Simulation summary

Within GGA-PBEsol, BSb (Pm-3m) is found to have a cell volume per atom of 16.2 Å³ per atom.
Within GGA-PBEsol, MoCrO6 (P4/mmm) (under an applied pressure of 5 GPa) is found to have a cell volume per atom of 12.3 Å³ per atom.
Au3CsS2 (P-3m1) was studied in r²SCAN, where its cell volume per atom equals 30.1 Å³ per atom. In experiments on it, the volume is 28.11 Å³/atom (diffraction).
Within GGA-PBE, half-Heusler PtTiGe (F-43m) ((001)-plane biaxial strain: +1.6%) is found to have a cell volume per atom of 18.2 Å³ per atom.